| crystal | symmetry | experimental value | functional | average volume per atom [Å³/atom] |
|---|---|---|---|---|
| cubic Laves phase SrPd2 | Fd-3m | volume = 19.97 Å³/atom (diffraction) | PET-OMat-S (machine-learned potential) | 20.8 |